Simulation summary

At the PBE level, rock-salt PbTe in Fm-3m (remark: without LO-TO splitting) shows a highest-frequency Γ mode without LO–TO splitting of 31 cm^-1. Experiment gives it a highest zone-centre phonon of 25.81 cm⁻¹ (rocksalt, single crystal, 100 K, inelastic neutron scattering). At the PBEsol level, cubic HgTe in F-43m shows a cell volume per atom of 34.8 A^3/atom. Experiment gives it a volume of 34.01 Å³/atom (diffraction).